Simulation summary

monoclinic TaSbO₅ in Pm, No. 6
functional: HSE06@PBE
computed maximum bandgap in the neighbourhood of the Fermi energy: 2.997 eV
computed E_LUMO − E_HOMO: 2.997 eV

hexagonal CaSO₄ (calcium sulfate) in P6₂22, No. 180, neutral S self-interstitial, 36 atoms/cell
functional: r²SCAN
remark: doubtful
computed maximum bandgap in the neighbourhood of the Fermi energy: 2.265 eV

MgCd3HgTe5 in Imm2, neutral Te vacancy (site 3 of 5), 30-atom cell
functional: GGA-PBE
computed maximum bandgap in the neighbourhood of the Fermi energy: 0.891 eV
computed E_LUMO − E_HOMO: 0.891 eV

monoclinic ordered Ge₀.₂₅Si₀.₇₅O₂ in C2, No. 5, Sn-on-Si substitution (site 2 of 2), 1 out of 6
functional: DFT-LDA
computed maximum bandgap in the neighbourhood of the Fermi energy: 3.756 eV
computed E_LUMO − E_HOMO: 3.756 eV

sinoite (disilicon dinitride oxide)
functional: HSE06@PBE
computed maximum bandgap in the neighbourhood of the Fermi energy: 6.583 eV
computed E_LUMO − E_HOMO: 6.583 eV

tetragonal lead hafnium titanium oxide (Pb₂HfTiO₆) in P4mm, No. 99, Ga-on-Pb substitution, 1 out of 6
functional: HSE
remark: doubtful
computed maximum bandgap in the neighbourhood of the Fermi energy: 1.849 eV

tetragonal ordered Ga₀.₇₅Al₀.₂₅As in P-42m, No. 111, Ge-on-Ga substitution (site 2 of 2), -1.2% (001) epitaxial strain, dopant fraction 1/12
functional: WC
computed maximum bandgap in the neighbourhood of the Fermi energy: 0.474 eV
computed E_LUMO − E_HOMO: 0.000 eV
experiment: Ga0.75Al0.25As (alloy, F-43m): band gap = 1.81 eV (film, 300 K, direct, reflectivity)

tetragonal ZnS (zinc sulfide) in I-4m2, No. 119, P-on-S substitution, 12.5% P doping, -1% biaxial strain in the (001) plane
functional: vdW-DF
remark: doubtful: it relaxed to a cell whose proportions differ from the given one's by over 8%
computed maximum bandgap in the neighbourhood of the Fermi energy: 1.637 eV
computed E_LUMO − E_HOMO: 0.000 eV
experiment: undoped ZnS (zincblende, F-43m): band gap = 3.85 eV (19 K, measured value quoted from literature)

trigonal beryllium zinc oxide (BeZnO₂) in P3m1, No. 156, neutral missing O atom (next to 3 Be and 1 Zn), 36 atoms/cell
functional: GGA-PBE
computed maximum bandgap in the neighbourhood of the Fermi energy: 1.560 eV
computed E_LUMO − E_HOMO: 1.560 eV

cubic barium stannate in Pm-3m, No. 221
functional: MS2
computed maximum bandgap in the neighbourhood of the Fermi energy: 1.262 eV
computed E_LUMO − E_HOMO: 1.262 eV
experiment: band gap = 3.1 eV (perovskite)

Sc3AlN4 in I4/mmm, neutral H interstitial, 32-atom cell
functional: GGA-PBE
computed maximum bandgap in the neighbourhood of the Fermi energy: 0.390 eV
computed E_LUMO − E_HOMO: 0.000 eV

orthorhombic ordered Sn₀.₇₅Ge₀.₂₅O₂ in Immm, No. 71, neutral missing O atom (site 2 of 3), 24 atoms/cell
functional: GGA-PBE
computed maximum bandgap in the neighbourhood of the Fermi energy: 0.856 eV
computed E_LUMO − E_HOMO: 0.856 eV